Crystal & Space group & Case & Theory & Result & experimental value \\
\hline
TiC & P63/mmc & - & rVV10 & mean atomic volume 12.3 Å³ per atom & TiC (Fm-3m): volume = 10.13 Å³/atom (diffraction) \\
magnesium germanium nitride & P3m1 & - & PET-OMat-S (machine-learned potential) & mean atomic volume 12.3 Å³ per atom & - \\
Nb2SSe3 & - & 2D form & DFT (PBE) & mean nearest-neighbour distance 2.538 angstrom; thickness excluding van der Waals radii 3.416 angstrom; lattice parameter a 3.442 angstrom; unit-cell parameter b 5.968 angstrom; average of the 6 shortest interatomic distances from the Nb site 2.583 angstrom & - \\
Sc3AlIn2N6 & P31m & - & PBE0 & theoretical minimum direct band gap 3.756 eV & - \\